First-principles data

GdScS₃ (Pnma) by B3LYP -> lattice parameter a 7.084 Å, b 9.692 Å, length of lattice vector c 6.532 Å; vs experimental value: a = 7.036, b = 9.457, c = 6.383 Å (diffraction, on the paper's own axes)